DFT results

Within HSEsol, Cu1 Ge1 Si1 Ti1 (P4/nmm, No. 129) (remark: without LO-TO splitting) is found to have a highest optical phonon frequency at Γ of 356 cm⁻¹.
Al5P2Sb3 (I-4m2) was studied in r2SCAN+D4, where its calculated E$_g$^dir equals 1.021 eV.
Within HSE06+D3, AgAuN4Te2 (P-1) (+1.5% uniaxial strain along [010]) is found to have a calculated E$_g$^dir of 1.165 eV, an E$_{strain}$ of 0.171 meV/atom and a uniaxial tensile stress (negative in compression) of 0.156 GPa.
La2Ni2Ga (Immm) was studied in PBEsol, where its compression modulus equals 85 GPa.
BaCa2Mg (P4/mmm) was studied in HSE06, where its frequency of the lowest Γ-point optical mode (negative values denote imaginary frequencies) equals 54.82 cm⁻¹.
Ag1 As1 Li2 S4 (I-42m, No. 121) was studied in PBEsol, where its low-frequency dielectric constant equals 8.6.
ordered Hf$_{0.2}$Ti$_{0.8}$S$_{0.8}$Se$_{1.2}$ (P3m1, No. 156) (-2.4% uniaxial strain along [1-100]) was studied in r2SCAN+D3(BJ), where its frequency of the lowest Γ-point optical mode (negative values denote imaginary frequencies) equals 15.25 cm⁻¹.
Within r²SCAN, Zr4AuCu (I422) (remark: without LO-TO splitting) is found to have a highest optical phonon frequency at Γ of 234 cm⁻¹.
Within MACE-MPA-0 (machine-learned potential), Rh9 Ti2 V1 (P-3m1, No. 164) is found to have a G$_{Hill}$ of 123.4 GPa, a Hill-averaged Young's modulus of 315.1 GPa, an ω$_{max}$(Γ) of the simulation cell of 235.8 cm⁻¹, an energy of mixing ΔE$_{mix}$ (reference states: TiRh$_3$ and VRh$_3$, both in space group Pm-3m) of 3.956 meV/atom, a Poisson's ratio (Voigt–Reuss–Hill average) of 0.277 and an aggregate compressional wave velocity V$_P$ of 6.194 km s⁻¹.
La1 Ni1 O2 (P4/mmm, No. 123) was studied in LDA, where its cell volume per atom equals 12.4 A^3/atom.
LaVO4 (P4/nbm) (at 1.5 GPa) was studied in PBEsol (remark: without LO-TO splitting), where its highest optical phonon frequency at Γ equals 811 cm⁻¹. In experiments on LaVO4 (monazite, P21/c) at ambient pressure, the highest zone-centre phonon is 881 cm⁻¹ (infrared).
Fe3GaAl2 (P4/mmm) was studied in PBEsol+DMFT, where its largest persistent d-electron local moment in the paramagnet equals 0.657 μB, its largest instantaneous d-shell magnetic moment equals 1.772 μB and its m*/m$_{band}$ equals 1.774.
AgInGa4S4Se4 (P-42m) (+0.75% shear strain between [110] and [001]) was studied in r²SCAN, where its E$_{strain}$ equals 0.078 meV/atom and its shear stress equals 0.139 GPa.
Ir2 O8 Ta1 V1 (Immm, No. 71) (-1% biaxial strain in the (001) plane) was studied in N12 (remark: doubtful), where its cell volume per atom equals 10.4 A^3/atom.
As1 Ba1 I1 Se2 Sr3 (Pm, No. 6) was studied in r²SCAN, where its electron band mass equals 0.41 m_0.
Within HSE06, cubic Ca2Sn (Fm-3m) is found to have a calculated band gap E$_g$ of 1.06 eV. In experiments on Ca2Sn (Pnma), the band gap is 0.9 eV (298 K, from conductivity slope or optical absorption edge, not stated which).
Within HSE06, ordered Ga$_{0.4}$Al$_{0.6}$N (R3m, No. 160) (at 6 GPa) is found to have a calculated band gap E$_g$ of 4.31 eV. In experiments on Ga0.4Al0.6N (alloy, P63mc), the band gap is 5.0 eV (film, 10 K, band-edge photoluminescence peak).
tellurium disulfide (C2, No. 5) (+2.25% shear strain between [001] and [010]) was studied in PET-MAD-S 1.6+D3(BJ) (machine-learned potential) (remark: doubtful: it relaxed to a cell whose proportions differ from the given one's by over 8%; without LO-TO splitting), where its highest optical phonon frequency at Γ equals 413 cm⁻¹.
indium orthovanadate (Cmcm, No. 63) was studied in r2SCAN+rVV10, where its cell volume per atom equals 13.3 A^3/atom. Experimentally, it has a volume of 13.53 Å³/atom (diffraction).
ordered Cs$_{0.5}$K$_{0.5}$HS (Pm, No. 6) (+2% biaxial strain in the (100) plane) was studied in r2SCAN+SOC, where its calculated band gap E$_g$ equals 3.45 eV.
Within MACE-MPA-0 (machine-learned potential), Ba1 F6 Ni1 Zn1 (P312, No. 149) is found to have a frequency of the lowest Γ-point optical mode (negative values denote imaginary frequencies) of 77.47 cm⁻¹.
Within MACE-MPA-0 (machine-learned potential), Ti6TaMoGe4 (C2/m) is found to have a compression modulus of 153 GPa.
Within PBEsol, P1 Ru2 Si1 (P4/mmm, No. 123) is found to have a cell volume per atom of 12.4 A^3/atom.
Hf3Se2 (I4/mmm) (+1.5% uniaxial strain along [110]) was studied in r2SCAN+D3(BJ), where its strain averaged over the two transverse directions equals -0.385 %.
Within PBEsol, Mn1 Sn1 Zn1 (P4/nmm, No. 129) (remark: not the ground state) is found to have a density of states N(E) averaged over approximately E$_F$ ± 0.2 eV of 0.559 states/eV per atom, a spin polarization near E$_F$ of -41.54 % and a maximum local spin moment of 2.343 μB.
Al1 N2 Y1 (P3m1, No. 156) was studied in HSE06@PBE, where its calculated E$_g$^dir equals 3.591 eV.
Within r2SCAN+rVV10, Ni5SbTe2 (I4/mmm) (at 2 GPa) is found to have a frequency of the lowest Γ-point optical mode (negative values denote imaginary frequencies) of 72.72 cm⁻¹.
Within HSE03, Al5AsSb4 (R3m) is found to have a calculated E$_g$^dir of 0.903 eV.
NaCl-type sodium bromide was studied in PBEsol, where its cell volume per atom equals 26.0 A^3/atom. Experimentally, it has a volume of 26.64 Å³/atom (diffraction).
ZnCd4S2Se3 (R3m) (-2% biaxial strain in the (0001) plane) was studied in Stillinger-Weber (force field) (remark: without LO-TO splitting), where its highest optical phonon frequency at Γ equals 422 cm⁻¹.
Within MACE-MPA-0 (machine-learned potential), Al1 Si1 Ta6 (Pm-3, No. 200) (remark: without LO-TO splitting) is found to have a highest optical phonon frequency at Γ of 222 cm⁻¹.
ordered Cd$_{0.25}$Zn$_{0.75}$Se (Amm2, No. 38) was studied in PET-OMat-S+D3(BJ) (machine-learned potential), where its cell volume per atom equals 25.4 A^3/atom.